r2SCAN meta-GGA gives Cr2Se3 (R-3c, rhombohedral) a density ρ of 5.65 g/cm^3, a formation energy with respect to competing phases of 17 meV atom⁻¹ and a cohesive energy of 3.73 eV/atom. Measurements on Cr2Se3 (M (monoclinic, I2/m), C2/m) find a density of 5.8 g/cm³. Measurements on Cr2Se3 (phase not stated) find a cohesive energy of 3.47 eV per atom (heats of formation).
GW (G₀W₀@r²SCAN) gives double perovskite Ba2MgWO6 (Fm-3m, cubic) a calculated bandgap energy of 4.78 eV.
r2SCAN meta-GGA gives Ti2Pd2In (P4/mbm, tetragonal) a V/N of 16.9 Å³/atom.
r²SCAN+rVV10 predicts that rhombohedral BiI3 (no spin) has a V/N of 42.9 Å³/atom. Experimentally, BiI3 (R-3) has a volume of 42.23 Å³/atom (diffraction).